Calculated properties

In9AlGa2As12 [Cm]
functional: HSE06+D3(BJ)
remark: doubtful: it includes the strain energy of another functional's geometry
In₃AlAs₄–In₃GaAs₄ mixing energy (R3m endmembers as reference): 0.524 meV/atom

rutile HfO₂
functional: LAK
electron effective mass m*: 0.78 m0

ZrTiVN3 [P3m1]
functional: MACE-MPA-0 (machine-learned potential)
bulk elastic modulus: 245 GPa

MnBi2S4 [R-3m], sheet, 2 layers
functional: rev-vdW-DF2
⟨dNN⟩: 2.674 angstrom
z_max − z_min of the atomic positions: 21.98 angstrom
mean interlayer distance: 12.36 angstrom

NiO8ICl [R3]
functional: LDA
remark: doubtful: it includes the strain energy of another functional's geometry
ΔHf: -0.09 eV atom⁻¹

1T-CrTe₂ [No. 164], isolated sheet, 4 layers
functional: r2SCAN+rVV10
magnetic moment per atom: 0.85 μ_B/atom

SrTe, slab cut parallel to the (110) plane, about 9 Å thick, with Zn for the outermost Sr
functional: LDA
theoretical smallest valence-to-conduction band gap at the same k-point: 0.201 eV

rhombohedral MoSTe [No. 160], isolated sheet, 3 layers
functional: PBE+D3(BJ)
cleavage energy: 0.85 J m⁻²

2H-WTe₂ [No. 194], isolated sheet, 4 layers
functional: LDA
electron affinity: 4.01 eV

(112̄0)-oriented hexagonal ScZn₂Te₃H surface [No. 187], 3.9 Å film
functional: r²SCAN
electron affinity: 4.74 eV

hexagonal TaNbVN₃ [No. 174], S_N, 16.7% S
functional: PBEsol
average DOS within approximately ±0.4 eV of the Fermi level: 0.400 states/eV per atom

orthorhombic TiW₂NbSi₄ [No. 25], v_W⁰ (next to 6 Si, 4 Ti and 2 W), 32-atom cell, from the pure elements
functional: PBEsol
energy of formation: 1.64 eV

tetragonal LiBO₂, v_O⁰, 32-atom cell
functional: PBE0@PBE
theoretical largest gap near EF: 7.214 eV
theoretical energy gap between occupied and unoccupied states: 7.214 eV
measured: undoped LiBO2 (P21/c): optical gap = 7.56 eV (vacuum-UV transmission cutoff)

NiFe, slab cut parallel to the (001) plane, about 9 Å thick ({110} on the underlying cubic axes)
functional: r²SCAN
theoretical electronic band gap: 0.00 eV

tetragonal InAlP₂ [No. 115], v_P⁰ (next to 4 Al), 32-atom cell
functional: rSCAN
largest on-site spin moment: 0.053 Bohr magnetons

cubic GaAl₃N₄ [No. 215], Si_Al, 1 in 12
functional: PBEsol
substitutional energy: 1.99 eV

monoclinic ScAl₂GaO₆ [No. 8]
functional: HSE03
theoretical electronic band gap: 5.42 eV

monoclinic Ge₂SiC₃ [No. 8], v_C⁰ (site 1 of 3), 36-atom cell, from the pure elements
functional: PET-OMat-S (machine-learned potential)
energy of formation: 1.88 eV

Pb3HgSeTe3 [Amm2], (010) surface, 12.1 Å film
functional: MACE-MPA-0 (machine-learned potential)
E_surf: 0.14 J m⁻²

(110)-oriented chalcopyrite MgGeAs₂ surface, 10.6 Å film
functional: PBEsol
ionization energy: 5.22 eV

CdZn5STe5 [P3m1], In substituting for Cd, 1 in 4
functional: PBEsol
substitutional energy: 0.80 eV

Mg₂Zn, slab cut parallel to the (001) plane, about 14 Å thick, with In for the outermost Mg
functional: LDA
E_vac − EF: 4.20 eV

NiPt [R-3m], (11-20) surface, 9.4 Å film
functional: PBEsol
magnetic moment per atom: 0.54 μ_B/atom

(101̄0)-oriented trigonal Ga₃Sc₂AlN₆ surface [No. 157], 4.9 Å film
functional: PBEsol
electron affinity: 2.80 eV

trigonal Sn₂Si₃C₄Ge [No. 156]
functional: PET-OMat-S (machine-learned potential)
bulk elastic modulus: 130 GPa

NbWS4 [P-3m1], In substituting for W, 25% In
functional: PBE+D3(BJ)
lattice parameter along the a axis: 3.260 angstrom
unit-cell parameter c: 24.14 angstrom
average nearest-neighbor distance at the 6-coordinate dopant site: 2.580 angstrom
relative change in mean atomic volume: 2.829 %

(112̄0)-oriented trigonal CdHgSSe surface [No. 156], 8.6 Å film
functional: HSE06+D3(BJ)
electron affinity: 4.39 eV

rocksalt BaO
functional: WC
theoretical largest gap near EF: 1.979 eV
theoretical energy gap between occupied and unoccupied states: 1.979 eV
measured: band gap = 4.0 eV (rocksalt)

monoclinic RbNaH₂O₂ [No. 6], Ba_Rb, 1 in 6
functional: PBE+D3
theoretical largest gap near EF: 2.477 eV
theoretical energy gap between occupied and unoccupied states: 0.000 eV

cubic antiperovskite Na₃OCl, S_Cl, 1 in 8
functional: PBE+D3
remark: doubtful: it includes the strain energy of another functional's geometry
substitutional energy: 2.50 eV

cubic Sn₅Ge₃ [No. 215], P_Ge, 1 in 12
functional: r²SCAN
lattice parameter along the a axis: 6.248 angstrom
average nearest-neighbor distance at the 4-coordinate dopant site: 2.659 angstrom
relative change in mean atomic volume: 0.267 %

orthorhombic HfVO₄ [No. 65]
functional: WC
magnetic moment per atom: 0.17 μ_B/atom